Calculated properties

With DFT (r2SCAN), we obtain for Bi2Ru2O7 in Fd-3m an atomic volume of 12.5 Å^3/atom.

Calculations on ordered In0.25Ga0.75N in Pmn21 with DFT (r2SCAN) yield an atomic volume of 12.3 Å^3/atom.

With DFT (r2SCAN), we obtain for Tl2Sb2O(PO4)2 in P1 an atomic volume of 18.8 Å^3/atom.

Experimentally, CuAlO2 (R-3m) has a volume of 10.04 Å³/atom (diffraction). Calculations on β-CuAlO2 with r2SCAN+U yield an atomic volume of 11.1 Å^3/atom.

Calculations on LuIr2Be2 in I4/mmm with DFT (r2SCAN) yield an atomic volume of 14.5 Å^3/atom.

Calculations on Sr4Zr3O10 in Pbca with DFT (r2SCAN) yield an atomic volume of 14.5 Å^3/atom.

With DFT (r2SCAN), we obtain for Sc4TaNb3O16 in Pmm2 an atomic volume of 11.9 Å^3/atom.

With DFT (r2SCAN), we obtain for Pd2BeSi in P21 an atomic volume of 12.6 Å^3/atom.

With r2SCAN+D4, we obtain for Ga4O3(AsO4)2 in P1 an atomic volume of 14.0 Å^3/atom.

Calculations on CsAuP in Cmce with r2SCAN+rVV10 yield an atomic volume of 30.1 Å^3/atom.

Calculations on Tl4AgGaTe4 in C2 with DFT (r2SCAN) yield an atomic volume of 34.0 Å^3/atom.

Calculations on ZnB2S4 in I-4 with r2SCAN+rVV10 yield an atomic volume of 15.5 Å^3/atom.